Computed values

With DFT (r2SCAN), we obtain for Cu₂SnTe₃ in #9 (P1 ordering) an E_form of -0.18 eV/atom. As measured, Cu2SnTe3 (phase not stated) has a formation enthalpy of -118.7 kJ/mol (298 K, EMF). With r2SCAN+D3(BJ), we obtain for S in #14 a direction-averaged hole mass m_h (harmonic mean) of 1.188 m₀. With PBEsol+DMFT, we obtain for TiMnCo4 in F-43m (+1.5% biaxial strain in the (001) plane) a calculated bandgap of 0.00 eV. Calculations on Ni2AgS4 in P2/m with MACE-MPA-0 (machine-learned potential) (remark: without LO-TO splitting) yield an ω_max(Γ) of 370 cm^-1. With HSE06+D3, we obtain for C₂H₇NS in #9 a calculated bandgap of 4.89 eV. With LAK, we obtain for Mg₂CuGaSe₄ in #42 a calculated bandgap of 1.75 eV. Calculations on ordered Sn₀.₂₅Si₀.₂₅Ge₀.₅ in #38 with MS1 yield an E_form of 0.09 eV/atom. Calculations on GaBr₂ in #12 (pressurized to 3 GPa) with r2SCAN+rVV10 yield an onset energy of strong light absorption (abs. coeff. 10/μm) of 3.361 eV, a reflectance at 589 nm of 15.69 %, an index of refraction at 589 nm of 2.312, an extinction coefficient k at 589 nm of 0.000, an index of refraction at 193 nm of 2.155 and an extinction coefficient k at 193 nm of 1.027. Calculations on C₆H₁₇AsN₂O₅ in #2 with HSE06+D3 yield a V/N of 8.2 Å³/atom. In the lab, it shows a volume of 8.40 Å³/atom (120 K, diffraction). With r2SCAN+rVV10, we obtain for WNi2 in I4/mmm a V/N of 12.1 Å³/atom. With DFT (r2SCAN), we obtain for Mg₄BiSe₂Cl in #139 a direction-averaged hole mass m_h (harmonic mean) of 0.469 m₀. With hybrid DFT (HSE06), we obtain for Cs₂NaZnF₆ in #225 (-1% (111) biaxial strain) a V/N of 16.8 Å³/atom.